With r²SCAN+U, we obtain for CrVO$_{3}$ [R3c] (remark: the magnetic order is undecided) a net magnetic moment of 0.0 μB per atom. Calculations on silver iron oxide [I$\bar{4}$2d] with r²SCAN+U yield a net magnetic moment of 0.0 μB per atom. Calculations on Be5Mn2Cr2S9 [I-4m2] with r²SCAN yield a formation energy of -1.1 eV per atom. Calculations on Ba8Sb4H2O [I4/mmm] with r²SCAN+rVV10 yield a net magnetic moment of 0.0 μB per atom. With r²SCAN, we obtain for Mn$_{3}$Co$_{2}$Si$_{3}$ [P6$_{3}$/mcm] a density of 6.41 g/cm³, an energy above competing phases of 57 meV/atom, a cohesive energy of 4.52 eV/atom and a states at Fermi level of 0.36 per eV per atom. Calculations on LiCl [F-43m] with r²SCAN yield an oxidation limit against Li of 4.13 V, a reduction limit against Li of 0.00 V, a capacity for Li of the first step of oxidation of 632 mAh/g and a capacity for Li of the first step of reduction of 0 mAh/g. With r²SCAN, we obtain for Li2SrF4 [I422] a volume of 12 Å³ per atom. With r²SCAN, we obtain for MnFe$_{6}$PtN$_{2}$ [P4/mmm] a volume of 11 Å³ per atom. With PBE disordered spins, mean field, we obtain for RaFe$_{2}$AsP [I4mm] (transition: Néel) a mean-field Néel temperature from disordered spins of 532 K. With r²SCAN, we obtain for Mn2PtTe [Cmme] a formation energy of -0.6 eV per atom. Calculations on Fe$_{5}$Co$_{4}$Rh [P4/mmm] with r²SCAN yield a largest atomic moment of 3.24 μB, a magnetisation of 2.33 T, a size of the spin polarisation at Fermi level of 42 % and a lead of parallel spins over the best other order of 23 meV per magnetic atom. Calculations on MnBiAsO [P4/nmm] with r²SCAN+rVV10 yield a density of 8.21 g/cm³, an energy above competing phases of 263 meV/atom and a cohesive energy of 3.72 eV/atom. Calculations on BaCoO2 [I-42d] with r²SCAN yield a density of 6.20 g/cm³, an energy above competing phases of 92 meV/atom and a cohesive energy of 5.04 eV/atom. Calculations on Mn$_{2}$BeAl [Fm$\bar{3}$m] with r²SCAN yield a volume of 12 Å³ per atom. Calculations on MnMo$_{2}$Cl$_{6}$ [P4$_{2}$/mmc] with r²SCAN+U yield a volume of 25 Å³ per atom. With r²SCAN, we obtain for EuFe2As2 [I4/mmm] a largest atomic moment of 6.83 μB, a magnetisation of 0.00 T, a size of the spin polarisation at Fermi level of 0.0 % and a lead of parallel spins over the best other order of -59 meV per magnetic atom. Experiment gives it an ordered moment of 6.8 μB (for Eu, in the orthorhombic phase that it takes on cooling). Experiment gives EuFe2As2 (Fmmm) a saturation moment per atom of 1.4 μB (in a saturating field, along c, 2 K, SQUID magnetometry). With HSE06, we obtain for lithium metahafnate [C2/m] a theoretical band gap of 6.2 eV.